DFT results

- lead sulfite (PbSO$_{3}$) (P2$_{1}$/m, monoclinic): PBEsol electron effective mass 0.68 m₀
- CrN$_{2}$Zr (P$\bar{3}$m1, trigonal), on the lattice of ZrMoN2: PBE electronic density of states near the Fermi level (within about 0.2 eV) 0.470 states/eV per atom, mean carrier speed at the Fermi energy 2.571 10⁵ m/s, spin polarisation of the electronic states near the Fermi level 47.96 %, highest spin magnetic moment among all atomic sites 2.382 Bohr magnetons
- orthorhombic-I hafnium oxide (Pbca, orthorhombic), +1.6% biaxial strain in the (001) plane: PBEsol length of lattice vector a 5.217 Å, lattice constant b 5.333 Å, lattice parameter c 9.952 Å, mass density 10.10 g/cc, average nearest-neighbor distance ⟨d$_{NN}$⟩ 2.086 Å, d$_{min}$(O–first shell) 2.042 Å [measured: HfO2 (Pbca): a = 5.06, b = 10.017, c = 5.228 Å (diffraction, on the paper's own axes); unstrained HfO2 (phase not stated): density = 10.2 g/cm³]
- GaAlAs2 (Cm), -0.75% uniaxial strain along [100]: GFN1-xTB (tight binding) atomic volume 22.7 A^3/atom
- GaSn2 (Fm-3m): LDA atomic volume 25.5 A^3/atom
- CdSe$_{3}$Zn$_{2}$ (P6$_{3}$mc, hexagonal): MACE-MPA-0+D3(BJ) (machine-learned potential) atomic volume 24.7 A^3/atom
- Ge$_{2}$O$_{6}$SnTi (Pmm2, orthorhombic): revPBE calculated E$_{gap}$ 1.78 eV
- Ga$_{2}$PSb (P$\bar{4}$m2, tetragonal): HSEsol calculated E$_{g}$^dir 0.646 eV